Computed values

BiRbSeTe in R3m, No. 160 by DD-RSH-CAM => calculated smallest direct gap 1.977 eV
SnZnAgCuS$_4$ in I$\bar{4}$, No. 82 by GAM => calculated smallest direct gap 0.450 eV [expt.: SnZnAgCuS4 (I-4): band gap = 1.57 eV (film, reflectance)]
calcium disulfide (CaS$_2$) in I4/mcm, No. 140, at the lattice parameters of SrS$_2$ by DD-r2SCANH => calculated smallest direct gap 3.613 eV
Zn$_4$Mg$_3$Te$_7$ in R3m, No. 160 by HSE06 => calculated smallest direct gap 2.307 eV
Na2Li2CaP2 in R-3m, on the lattice of Na2Li2SrP2 by DD-RSH-CAM+SOC => calculated smallest direct gap 1.847 eV
2H-tin disulfide in P$\bar{3}$m1, No. 164 by optPBE-vdW => calculated smallest direct gap 1.620 eV [expt.: smallest direct gap = 2.88 eV (CdI2 type, single crystal, forbidden direct transitions, optical absorption)]
Al2WO6 in P-31m, -1.2% biaxial strain in the (0001) plane by HSE06 => calculated smallest direct gap 4.358 eV
AlGa$_2$N$_3$ in P3m1, No. 156, pressurized to 10 GPa by B1WC => calculated smallest direct gap 3.874 eV [expt.: AlGa2N3 (alloy, P63mc): band gap = 4.09 eV (film, photoluminescence peak)]
Al$_2$RaBr$_6$ in R3, No. 146, at the lattice parameters of RaGa$_2$Br$_6$ by HSEsol => calculated smallest direct gap 4.439 eV
Cs3KSe2 in P-4m2, on the lattice of Cs3KS2 by PBEsol0 => calculated smallest direct gap 3.530 eV
ordered Ge$_{0.5}$Si$_{0.5}$O$_2$ in Cmmm, No. 65 by HSE06 => calculated smallest direct gap 5.261 eV
AuLaO$_2$ in P6$_3$/mmc, No. 194 by OFR2 => calculated smallest direct gap 2.682 eV
CGe2Si5 in I-42m by HSE06 => calculated smallest direct gap 0.853 eV
Bi$_2$MgSr$_2$ in Cmc2$_1$, No. 36 by HSE06 => calculated smallest direct gap 0.991 eV
AlInBeTeSe$_3$ in P1, No. 1, pressurized to 3 GPa by optB86b-vdW => calculated smallest direct gap 1.375 eV
ordered Hf$_{0.25}$Zr$_{0.75}$O$_2$ in C222, No. 21 by ωB97X => calculated smallest direct gap 10.88 eV
CuAu-ordered copper aluminum disulfide by HSE06 => calculated smallest direct gap 2.790 eV [expt.: CuAlS2 (I-42d): band gap = 3.49 eV (300 K, optical)]
NaAgGa2S2Te2 in C2, on the lattice of NaAgAl2S2Te2 by HSE06 => calculated smallest direct gap 2.267 eV
RbMgH2F in P4/mmm, +2.25% uniaxial strain along [110] by PBEsol => calculated smallest direct gap 3.507 eV
CaSr$_2$BN$_3$ in P4/mmm, No. 123 by r2SCAN => calculated smallest direct gap 1.232 eV
ordered In$_{0.5}$Ga$_{0.5}$N in R3m, No. 160, pressurized to 4 GPa by PBE0-1/3 => calculated smallest direct gap 2.664 eV [expt.: In0.5Ga0.5N (alloy, wurtzite, P63mc): band gap = 1.75 eV (film, 295 K, optical absorption)]
hexagonal perovskite Ta$_4$Ba$_5$O$_{15}$, -1.6% axial strain in the [1$\bar{1}$00] direction by HSE06 => calculated smallest direct gap 4.702 eV, energy relative to the unstrained cell 2.394 meV/atom, uniaxial stress, positive in tension -3.372 GPa
CuRbCs$_4$O$_2$Te in P4/mmm, No. 123 by r2SCAN+D4 => calculated smallest direct gap 0.978 eV
Ga2Sb2Te5Se in Cm by B3PW91 => calculated smallest direct gap 1.479 eV
Ba2AuAs in R-3m, on the lattice of Ba2AuP by r2SCAN+D4 => calculated smallest direct gap 0.702 eV
ordered Cd$_{0.5}$Hg$_{0.5}$S in I$\bar{4}$2d, No. 122, biaxial ε$_∥$ = +0.5%, (100) plane by PBEsol+D3(BJ) (remark: doubtful: the gap is so narrow that the bands may be crossed or inverted) => calculated smallest direct gap 0.143 eV
PbZnAg$_2$S$_4$ in I$\bar{4}$, No. 82, biaxial ε$_∥$ = -0.5%, (001) plane by HSE06 => calculated smallest direct gap 0.807 eV, energy relative to the unstrained cell 0.192 meV/atom, mean in-plane stress, positive in tension -0.255 GPa
chalcopyrite MgSiN2 in I-42d, at 20 GPa by GW (G0W0 from HSE06) => calculated smallest direct gap 5.476 eV [expt.: MgSiN2 (Pna21): smallest direct gap = 6.35 eV (film, optical transmittance)]
Ti$_2$ZnMg$_3$O$_8$ in R$\bar{3}$m, No. 166 by DD-RSH-CAM+SOC => calculated smallest direct gap 7.712 eV
Hg$_3$MgSeTe$_2$S in Pm, No. 6 by HISS => calculated smallest direct gap 0.439 eV, hole mass (harmonic mean over directions) 0.181 m_e
InAl5N6 in P31m by HSE06 => calculated smallest direct gap 4.397 eV
AgAlSeTe in I212121 by HSE06 => calculated smallest direct gap 2.061 eV